Calculated properties

Calculations on the (100) face of AlSb (P4_2/mnm, No. 136) (thickness t = 11.2 Å) with r2SCAN yield a calculated E_g^dir of 0.559 eV. Experimentally, bulk AlSb (F-43m) has a smallest direct gap of 2.22 eV.
With PBEsol, we obtain for the (110) face of SrSiAs2 (I-42d, No. 122) (thickness t = 7.5 Å) a calculated E_g^dir of 1.189 eV.
Calculations on the (001) face of YScN2 (I4_1/amd, No. 141) (thickness t = 7.0 Å) with HSE06 yield a calculated E_g^dir of 1.331 eV.
With r2SCAN, we obtain for the (101) face of Ba3In2O4S2 (I4/mmm, No. 139) (thickness t = 8.4 Å) a calculated E_g^dir of 0.924 eV.
Calculations on InAlSe2 (Cc) with HSE06 yield a calculated E_g^dir of 1.267 eV and a direction-averaged hole mass m_h (harmonic mean) of 0.497 m_0.
With HSE12, we obtain for RbBa2TaO5 (Immm, No. 71) a calculated E_g^dir of 5.295 eV.
With PBEsol, we obtain for the (100) face of PbCdSnTe3 (Imm2, No. 44) (thickness t = 8.8 Å) (remark: doubtful: the gap is so narrow that the bands may be crossed or inverted) a calculated E_g^dir of 0.648 eV.
Calculations on the (010) face of RbCl2F (Cm, No. 8) (thickness t = 9.2 Å) with HISS yield a calculated E_g^dir of 5.146 eV.
Calculations on the (010) surface of MgHg2Te3 (Imm2) (20.6 Å film) with PBEsol yield a calculated E_g^dir of 0.655 eV.
With HSE06, we obtain for Hg3ZrSe2Br6 (P21/c) a calculated E_g^dir of 3.099 eV.
Calculations on a two-dimensional crystal of PtSn2Nb2S10 (Cm, No. 8) (thickness of 2 layers) with HISS yield a calculated E_g^dir of 0.506 eV.
Calculations on the (010) face of HgZn3STe3 (Amm2, No. 38) (thickness t = 17.0 Å) with HSE06 yield a calculated E_g^dir of 0.996 eV.
Calculations on a sheet of Hf2Zr2SnS10 (C2/m) (1 layer) with HISS yield a calculated E_g^dir of 2.684 eV and a direction-averaged hole mass m_h (harmonic mean) of 0.469 m_0.
Calculations on the (110) surface of NaBH3 (P-1) (11.2 Å film) with HSE06 yield a calculated E_g^dir of 5.589 eV.
Calculations on Nb2Rh2InSb (I-42d, No. 122) with HSE06 yield a calculated E_g^dir of 0.885 eV.
Calculations on the (10-10) surface of FrKI2 (R-3m) (9.0 Å film) with PBEsol yield a calculated E_g^dir of 2.571 eV.
Calculations on the (110) face of Sn2OFBr (Cmme, No. 67) (thickness t = 5.1 Å) with HISS yield a calculated E_g^dir of 3.799 eV.
With HSE06, we obtain for Ca5ZnO6 (C2/m, No. 12) a calculated E_g^dir of 5.132 eV.
With r2SCAN+D3(BJ), we obtain for a two-dimensional crystal of Hf3TiS2Se6 (C2, No. 5) (thickness of 2 layers) a calculated E_g^dir of 0.566 eV.
Calculations on the (11-20) face of Mg2Pb3S4Se (R-3m, No. 166) (thickness t = 6.0 Å) with HSEsol yield a calculated E_g^dir of 0.740 eV.
Calculations on CsAuF6 (R-3m, No. 166) with PBEsol+D3 yield a calculated E_g^dir of 1.908 eV.
With HISS+SOC, we obtain for the (100) face of MgSe2 (C2/m, No. 12) (thickness t = 9.2 Å) a calculated E_g^dir of 0.942 eV.
Calculations on FrNaH2 (P4/nmm, No. 129) with HSE06 yield a calculated E_g^dir of 3.683 eV and a direction-averaged hole mass m_h (harmonic mean) of 1.357 m_0.
With HSE03+SOC, we obtain for the (010) face of CsLiPbSe2 (C2/m, No. 12) (thickness t = 9.0 Å) a calculated E_g^dir of 2.223 eV.
Calculations on the (110) surface of CdHgTe2 (I-42d) (11.5 Å film) with r2SCAN+D3(BJ)-ATM yield a calculated E_g^dir of 1.150 eV.
Calculations on the (11-20) face of B5PAs3Sb (R3m, No. 160) (thickness t = 6.8 Å) with HSE06 yield a calculated E_g^dir of 1.483 eV.
With HSEsol+SOC, we obtain for the (010) face of K4ThO4 (C2/m, No. 12) (thickness t = 3.7 Å) a calculated E_g^dir of 2.171 eV.
With r2SCAN+rVV10, we obtain for the (11-20) face of corundum-type Ga2O3 (thickness t = 7.5 Å) a calculated E_g^dir of 2.225 eV. In experiments on bulk Ga2O3 (α (corundum), R-3c), the smallest direct gap is 5.3 eV.
With HSE06, we obtain for a two-dimensional crystal of Cu2MoSe4 (P-42m, No. 111) (layer number N = 1) a calculated E_g^dir of 2.127 eV.
With HSE06, we obtain for a (010)-oriented film of Li2PbO3 (t ≈ 14 Å, outermost Pb atoms replaced with Cr) a calculated E_g^dir of 2.486 eV.
With HSEsol, we obtain for the (010) surface of K2AuAgO4 (Amm2) (10.7 Å film) a calculated E_g^dir of 2.201 eV.
Calculations on a (010)-oriented film of Sr2Zn3O5 (slab thickness of about 8 Å, surface indexed in the ordered cell) with HSE06 yield a calculated E_g^dir of 3.141 eV.